Computed values

We ran RPBE on ScOs2 (Fd-3m) (compare: structure) and found that its RPBE equilibrium volume is 17.07 A^3/atom and its ΔE_f (RPBE) is -0.305 eV per atom.

We ran RPBE on yttrium gold antimonide (Y₃Au₃Sb₄) (I4̄3d, no. 220) (compare: elements) and found that its RPBE equilibrium volume is 25.27 A^3/atom and its ΔE_f (RPBE) is -0.807 eV per atom. Measurements on it find a volume of 23.66 Å³/atom (diffraction).